DFT-PBEsol predicts that Fe5Co4Ni in P4/mmm, no. 123 has a magnetic moment per atom of 2.13 μ_B/atom. Measurements on Fe5Co4Ni (alloy, Im-3m) find a saturation moment per atom of 2.126 μB (300 K, VSM saturation at room temperature).
DFT-PBE gives Pb2FeH6 in Fm-3m a B_0 of 53 GPa.
DFT (LDA) gives ZnO in F-43m an electron effective mass m* of 0.12 m_e. In experiments on ZnO (hexagonal (C6v), P63mc), the electron mass is 0.28 m_e (single crystal).
DFT (r2SCAN) gives ZrTiO4 in P2/c (remark: doubtful) a m_h* (harmonic average over directions) of 1.701 m_e.